A 2D slab of 4Hc-tantalum diselenide [P6<sub>3</sub>mc] (3-layer-thick film) was studied in PBE+D3(BJ), where its density of states within about 0.2 eV of the Fermi level equals 0.778 states/eV per atom.
A neutral vacancy on the carbon sublattice (V<sub>C</sub>) in LaB<sub>5</sub>C [P4mm] (supercell of 56 atoms) was studied in GGA-PBE, where its mean outward shift of the defect site's first shell of neighbours equals -0.004 Å and its largest shift of a host atom equals 0.167 Å.
A (110)-oriented surface of B2 potassium iodide (15.4 Å slab) was studied in HSEsol, where its electron affinity equals 1.83 eV. As measured, KI (Fm-3m) has an electron affinity of 1.2 eV.
The (110) surface of chalcopyrite BeSiAs2 [I-42d] (3.8 Å film) was studied in HSE06@PBE, where its electron affinity equals 4.02 eV.
Within GGA-PBEsol, a (100)-oriented surface of TiTaSi<sub>4</sub> [C2/m] (6.8 Å slab) (remark: doubtful) is found to have a density of states within about 0.2 eV of the Fermi level of 0.589 states/eV per atom.
Within PET-OMAD-S (machine-learned potential), a (110)-oriented surface of CsCl-type rubidium bromide [Pm-3m] (17.3 Å slab) is found to have a surface energy of 0.16 J/m².
An antimony atom occupying a tin lattice site (Sb<sub>Sn</sub>) (next to 4 Sn) in ordered Sn<sub>0.5</sub>Ge<sub>0.3</sub>Si<sub>0.2</sub> [Cm] (1 out of 15) was studied in SCAN (remark: doubtful: it includes the strain energy of another functional's geometry), where its substitution energy equals 0.38 eV.
Within PET-OMat-S (machine-learned potential), Fe<sub>3</sub>NiAu<sub>4</sub> [P2/m] is found to have a shear modulus (Hill average) of 37.62 GPa, a Young's modulus (Hill average) of 103.6 GPa and a highest zone-centre vibration of the computed cell of 231.4 cm⁻¹.
Within r²SCAN, a neutral vacancy on the arsenic sublattice (V<sub>As</sub>) (site 2 of 4) in Ga<sub>5</sub>AlAs<sub>4</sub>Sb<sub>2</sub> [P1] (supercell of 24 atoms) is found to have a mean outward shift of the defect site's first shell of neighbours of -0.186 Å and a largest shift of a host atom of 0.826 Å.
Within PBE+D3(BJ), a 2D slab of VPt<sub>2</sub>Se<sub>6</sub> [C2/m] (2-layer-thick film) (remark: doubtful: the cells may differ in a second way, such as a distortion that only some of them made, so their differences needn't come from the stated change) is found to have an electron affinity of 4.76 eV.
Within LDA, In2Ga5P7 [Imm2] (remark: doubtful: it includes the strain energy of another functional's geometry) is found to have a formation energy of -0.32 eV per atom.
A (11-20)-oriented surface of ordered AlP<sub>0.5</sub>Sb<sub>0.5</sub> [R3m] (8.2 Å slab) was studied in PET-MAD-S 1.6 (machine-learned potential), where its surface energy equals 0.64 J/m².
A 2D slab of orthorhombic tungsten ditelluride (2-layer-thick film) was studied in LDA (remark: doubtful: the result may have an error that comes from the set-up or the analysis), where its work function equals 4.65 eV. In experiments on WTe2 (Pmn21), the work function is 4.9 eV ((001) face, laser ARPES).
A (110)-oriented surface of lutetium pyrosilicate [C2/m] (5.3 Å slab) was studied in PET-OMat-S (machine-learned potential), where its surface energy equals 1.07 J/m².
A 2D slab of ZnPS<sub>3</sub> [C2/m] (2-layer-thick film) was studied in rev-vdW-DF2, where its mean electron effective mass equals 0.24 electron masses.
Within GGA-PBEsol, the (100) surface of Ga3As2Sb [I-4m2] (4.1 Å film) is found to have an ionization potential of 4.90 eV.